Calculations on Co2LaGe2 [I4/mmm] with DFT-PBE yield a volume of 17.3 A^3/atom.

Calculations on the (010) face of Nb2AsP [Imm2] (8.5 Å film) with RPBE yield an electron work function of 4.41 eV.

In the lab, SnS2 (P-3m1) shows an electron affinity of 4.24 eV. Calculations on a two-dimensional structure of 2H-tin(IV) sulfide (5 layers) with HSE06@PBE yield an electron affinity of 4.99 eV.

Calculations on the (100) surface of In3GaTe4 [I-42m] (4.1 Å film) with DFT-r2SCAN yield an average nearest-neighbor distance ⟨dNN⟩ of 2.896 Å, a slab thickness between the outermost nuclei of 2.875 Å and a shortest interatomic contact of 2.669 Å.

Calculations on the (001) face of alpha-molybdenum disilicide [I4/mmm] (3.9 Å film) with DFT-PBE yield an average nearest-neighbor distance ⟨dNN⟩ of 2.493 Å, a slab thickness between the outermost nuclei of 2.448 Å and a shortest interatomic contact of 2.448 Å.

Measurements on GaS (hexagonal layered, P63/mmc) find an optical gap of 3.02 eV (few layers, film, 2 layers, UV-visible absorption spectroscopy). Calculations on a two-dimensional structure of 2H-gallium(II) sulfide (2 layers) with HSE06@PBE yield a calculated electronic band gap of 2.79 eV.

Measurements on the (110) surface of GaP (F-43m) find a surface energy of 1.9 J/m² (zinc-blende, (110) face). With DFT-PBE, we obtain for the (110) face of gallium(III) phosphide (13.6 Å film) a γ_surf of 0.75 J/m2.

Calculations on a (010) film of InAl2P3 (about 12 Å thick ({110} on the underlying cubic axes), with As for the outermost P) with PBE+D3(BJ) yield an IP of 5.30 eV.

With rev-vdW-DF2, we obtain for a two-dimensional structure of iron(II) chloride [R-3m] (3 layers) an electron work function of 5.69 eV.

With DFT-PBE, we obtain for the (010) face of Sc2InBN4 [Cm] (5.2 Å film) (remark: doubtful: the cells may differ in a second way, such as a distortion that only some of them made, so their differences needn't come from the stated change) an IP of 3.91 eV.

Calculations on Ru_Al^{0} in Al2Cu3Ru3 [R-3m] (32-atom cell, from the pure elements) with DFT (LDA) yield a formation energy E_f of 1.56 eV.

With PET-OMat-S (machine-learned potential), we obtain for a neutral N vacancy in HfZrN2 [P-6m2] (36-atom cell, from the pure elements) a formation energy E_f of 3.43 eV.

With GFN1-xTB (tight binding), we obtain for H_i^{0} in WNbS4 [P-6m2] (24-atom cell) a DOS near EF (about ±0.4 eV) of 0.368 states/eV per atom.

With DFT-PBEsol, we obtain for P_i^{0} in Al2PAs [R3m] (under -1% of biaxial strain in the (0001) plane ({111} on the underlying cubic axes), 28-atom cell) (remark: doubtful: the moment doesn't fit the electron count, so bands are partly filled on this k-mesh) a net μ_spin per cell of 0.732 μB and a maximum spin magnetic moment on a single atom of 0.096 μB.

Calculations on Vac_Tl^{0} in rock-salt thallium(I) chloride (32-atom cell, Tl-rich) with DFT-PBEsol (remark: doubtful) yield a formation energy E_f of 1.75 eV.

Calculations on Sb_Si (next to 3 Ge and 1 Si) in Ge2Si3 [P-1] (1 in 18) with DFT-r2SCAN (remark: doubtful: it includes the strain energy of another functional's geometry) yield a substitutional energy of 1.10 eV.

With DFT-PBEsol, we obtain for the (11-20) face of Cd4As2S [P3m1] (8.9 Å film) an average nearest-neighbor distance ⟨dNN⟩ of 2.498 Å, a slab thickness between the outermost nuclei of 7.593 Å and a shortest interatomic contact of 2.384 Å.

With DFT (LDA), we obtain for the (110) face of zinc-blende gallium(III) nitride [F-43m] (7.9 Å film) a γ_surf of 2.19 J/m2.

Calculations on As_Te (site 2 of 4) in 1T'-molybdenum ditelluride (12.5% As) with vdW-DF-cx yield a DOS near EF (about ±0.4 eV) of 0.404 states/eV per atom.

Calculations on the (11-20) face of Ti2SeS [P-6m2] (6.6 Å film) with DFT-PBEsol yield an electron work function of 3.95 eV.

With GW (G₀W₀@PBE), we obtain for potassium hydride [Fm-3m] a calculated electronic band gap of 5.89 eV.

Calculations on Cd substituting for Al (next to 4 Cu and 4 Ir) in IrCoCuAl3 [P4mm] (1 in 12) with DFT-PBEsol yield a DOS near EF (about ±0.4 eV) of 0.306 states/eV per atom, a near-EF spin polarization of 1.63 %, a net μ_spin per cell of 1.327 μB and a maximum spin magnetic moment on a single atom of 0.385 μB.

Calculations on Si_N in a sheet of boron nitride (1 in 16) with PBE+D3 (remark: doubtful) yield an electron affinity of 4.45 eV.

Experiment gives ZnO (P63mc) a volume of 11.80 Å³/atom (diffraction). Calculations on zinc(II) oxide with PET-OMat-S+D3(BJ) (machine-learned potential) yield a volume of 12.1 A^3/atom.